Computed values

tetragonal InGa2Al2P5 [No. 119], (100) facet, film 5.9 angstroms in thickness by GGA-PBEsol => VBM depth below vacuum 5.27 eV
orthorhombic Na2PtS2 [No. 36], Cl atom occupying a S lattice site (7-fold site), substitution level 1/12 by HSE (remark: doubtful: a hybrid seldom loses a moment, so this one has probably kept a false state from its start) => computed maximum bandgap in the neighbourhood of the Fermi energy 1.709 eV, computed HOMO-LUMO energy gap ΔE_HL 0.000 eV, net spin magnetic moment per cell 0.000 μ_B, maximum local spin moment 0.000 μ_B
rhombohedral Zr8C3N4O [No. 166], B atom occupying a C lattice site, substitution level 1/6 by r²SCAN => substitution energy E_sub 0.89 eV
monoclinic Cs2ZrCl4Br2 [No. 12] by WC (remark: doubtful) => electron effective mass 2.35 m_0
trigonal IrRhPd [No. 164] by r²SCAN => average DOS within approximately ±0.4 eV of the Fermi level 1.207 states/eV per atom
orthorhombic Sr2Pd2Ga [No. 71], (100) facet, film 8.6 angstroms in thickness by DFT-LDA => work function φ 2.48 eV
Mg4Pd2GaAl [P-6m2] by BEEF-vdW (remark: doubtful: it includes the strain energy of another functional's geometry) => E_f -0.45 eV atom⁻¹
rhombohedral Mg2Pb5S4Se3 [No. 160], neutral S-site vacancy (site 3 of 4), relative to the pure elements, supercell of 42 atoms by GGA-PBEsol (remark: doubtful: it relaxed to a cell whose proportions differ from the given one's by over 8%) => defect formation enthalpy ΔH_f 1.98 eV
trigonal Cs2LiIrBr6 [No. 164], Te atom occupying a Br lattice site, substitution level 1/18 by DD-RSH-CAM => computed HOMO-LUMO energy gap ΔE_HL 2.618 eV, net spin magnetic moment per cell 1 μ_B, maximum local spin moment 0.441 μ_B
TiPdAl [P63/mmc], (10-10) surface, 15.4 Å film by HSE => work function φ 4.89 eV
orthorhombic MnCu3O4 [No. 69] by SevenNet-l3i5 (machine-learned potential) => arithmetic mean of the Voigt and Reuss shear moduli 21.78 GPa, Hill Young's modulus E_H 61.85 GPa, maximum zone-centre vibrational frequency of the computational cell 469.0 cm-1, mixing energy relative to CuO and MnO in the P42/mmc structure -33.17 meV atom⁻¹, Poisson's ratio ν_H in the Hill approximation 0.420, longitudinal sound speed in the polycrystalline material 5.339 km s⁻¹
tetragonal Ti3CrPt12 [No. 123], neutral Ti-site vacancy (site 1 of 2), relative to the pure elements, supercell of 32 atoms by MS1 (remark: doubtful: it includes the strain energy of another functional's geometry) => defect formation enthalpy ΔH_f 4.30 eV
LiCa2NSe [P4/mmm], Ge substituting for N, 1 in 8 by GAM (remark: doubtful: it includes the strain energy of another functional's geometry) => substitution energy E_sub 3.57 eV
YVO4 [I41/amd], Ir substituting for Y, 1 in 6 by HSE => computed maximum bandgap in the neighbourhood of the Fermi energy 3.026 eV, computed HOMO-LUMO energy gap ΔE_HL 3.026 eV [lab value: undoped YVO4 (zircon, I41/amd): band gap = 3.8 eV (single crystal, optical absorption and reflectance)]
orthorhombic Y2Cr3FeCo2C2 [No. 69] by GGA-PBEsol (remark: not the ground state) => E_f 0.06 eV atom⁻¹
Sc4GeCBi [P21/m], neutral C vacancy, 28-atom cell by HSE => average DOS within approximately ±0.4 eV of the Fermi level 0.578 states/eV per atom
orthorhombic CdSiAsP [No. 24] by r²SCAN => mean bond length at the As site for 4-fold coordination 2.491 angstrom
rhombohedral Na2Sc2TiSn3O12 [No. 146] by GGA-PBEsol => volume 11.8 Å^3/atom
hexagonal Mn2Ge [No. 194], (10-10) facet, film 7.1 angstroms in thickness by HISS (remark: doubtful: it includes the strain energy of another functional's geometry) => surface energy γ 0.34 J m⁻²
tetragonal KAgC2 [No. 123], neutral Ag-site vacancy, supercell of 32 atoms by HSE => computed maximum bandgap in the neighbourhood of the Fermi energy 2.535 eV, computed HOMO-LUMO energy gap ΔE_HL 0.441 eV, net spin magnetic moment per cell 1 μ_B, maximum local spin moment 0.168 μ_B
LaSmRh4Si4 [Cmmm] by LDA (VWN) => average DOS within approximately ±0.4 eV of the Fermi level 1.276 states/eV per atom, spin polarization near E_F 64.33 %
YNbN2 [Pnma], (100) surface, 11.2 Å film by GGA-PBEsol => average DOS within approximately ±0.2 eV of the Fermi level 0.385 states/eV per atom
monoclinic NpSi2 (neptunium disilicide) [No. 15] by PBEsol+SOC => average DOS within approximately ±0.4 eV of the Fermi level 1.601 states/eV per atom, maximum local spin moment 2.945 μ_B, magnitude of the largest atomic orbital magnetic moment 2.647 μ_B
La4IrPdTe2 [P2/m], neutral Te-on-Ir antisite, 32-atom cell by GGA-PBEsol => average DOS within approximately ±0.4 eV of the Fermi level 0.658 states/eV per atom